Computed values

* GaInO$_3$ (space group No. 10): DFT-PBEsol volume 18 Å³ per atom [experiment: GaInO3 (P63/mmc): volume = 11.42 Å³/atom (diffraction)]
* CoPd4In3 (space group P2/m): DFT (r2SCAN) volume 16 Å³ per atom